{"compound": "Ga5AlP5Sb", "space_group": "P3m1", "method": "GGA-PBEsol", "mean atomic volume [Å³ per atom]": 21}
{"compound": "Cs2SnI6", "space_group": "Fm-3m", "method": "r²SCAN", "mean atomic volume [Å³ per atom]": 46, "experimental value": "volume 43.67 Å³/atom (293 K, diffraction)"}
{"compound": "ordered PtGe0.25Si0.75", "space_group": "Pm", "system": "+2% uniaxial strain along [100]", "method": "GGA-PBEsol", "mean atomic volume [Å³ per atom]": 15}
{"compound": "ordered Hf0.5Zr0.5O2", "space_group": "Pc", "system": "+1% uniaxial strain along [001]", "method": "PET-MAD-S 1.6 (machine-learned potential)", "mean atomic volume [Å³ per atom]": 11}
{"compound": "CaF2 (calcium fluoride)", "space_group": "Fm-3m", "system": "-1% biaxial strain in the (111) plane", "method": "DFT-LDA", "mean atomic volume [Å³ per atom]": 12, "experimental value": "unstrained CaF2 (Fm-3m): volume 13.58 Å³/atom (diffraction)"}
{"compound": "Ti2CO2", "space_group": "I4/mmm", "system": "at 6 GPa", "method": "r2SCAN+D3(BJ)", "mean atomic volume [Å³ per atom]": 11}
{"compound": "Sb2Te3 (antimony telluride)", "space_group": "R-3m", "method": "CHGNet 0.3.0+D3(BJ) (machine-learned potential)", "mean atomic volume [Å³ per atom]": 32, "experimental value": "volume 31.97 Å³/atom (302 K, diffraction)"}
{"compound": "InTe (indium monotelluride)", "space_group": "I4/mcm", "system": "+1% biaxial strain in the (001) plane", "method": "DFT-LDA", "mean atomic volume [Å³ per atom]": 30, "experimental value": "unstrained InTe (Fm-3m): volume 29.22 Å³/atom (diffraction)"}
{"compound": "ordered CoGe0.5Si0.5", "space_group": "P21/m", "method": "GGA-PBE", "mean atomic volume [Å³ per atom]": 13}
{"compound": "WReSe4", "space_group": "P-6m2", "system": "at 1 GPa", "method": "PBE+D3(BJ)", "mean atomic volume [Å³ per atom]": 19}
{"compound": "Rb4SrMn3F12", "space_group": "R-3m", "method": "PBE+U", "mean atomic volume [Å³ per atom]": 19}
{"compound": "K2AgNiF6", "space_group": "Fm-3m", "method": "SevenNet-0 (machine-learned potential)", "mean atomic volume [Å³ per atom]": 15}
{"compound": "WMn3Zn4", "space_group": "P4/mmm", "method": "GGA-PBEsol", "mean atomic volume [Å³ per atom]": 13}
{"compound": "ScPbSe2I", "space_group": "I-4m2", "method": "RPBE+SOC", "mean atomic volume [Å³ per atom]": 37}
{"compound": "rutile-type manganese(II) fluoride", "method": "LDA+U", "remark": "not the ground state", "mean atomic volume [Å³ per atom]": 13, "experimental value": "volume 13.10 Å³/atom (diffraction)"}
{"compound": "LiLaCdSb2", "space_group": "Pmmm", "system": "at 5 GPa", "method": "GGA-PBEsol", "mean atomic volume [Å³ per atom]": 23}
{"compound": "TaWN2", "space_group": "Pmm2", "method": "r²SCAN", "mean atomic volume [Å³ per atom]": 10}
{"compound": "NbN (niobium nitride)", "space_group": "P63mc", "method": "AM05", "mean atomic volume [Å³ per atom]": 13, "experimental value": "NbN (Fm-3m): volume 10.52 Å³/atom (diffraction)"}
{"compound": "HgInAl", "space_group": "F-43m", "method": "SCAN", "mean atomic volume [Å³ per atom]": 23}
{"compound": "SnSi2C3", "space_group": "Cm", "system": "-1.5% biaxial strain in the (001) plane", "method": "GGA-PBE", "mean atomic volume [Å³ per atom]": 12}
{"compound": "HfNbO4", "space_group": "R-3m", "system": "-2% biaxial strain in the (0001) plane", "method": "PET-OMat-S (machine-learned potential)", "mean atomic volume [Å³ per atom]": 11}
{"compound": "Ga2CS", "space_group": "R3m", "system": "+2% uniaxial strain along [0001]", "method": "GGA-PBEsol", "mean atomic volume [Å³ per atom]": 17}
{"compound": "GaAl2AsSb2", "space_group": "Imm2", "system": "at 1.5 GPa", "method": "r²SCAN", "mean atomic volume [Å³ per atom]": 26}
{"compound": "Hf2ZrSiO8", "space_group": "Pmm2", "method": "GGA-PBEsol", "mean atomic volume [Å³ per atom]": 11}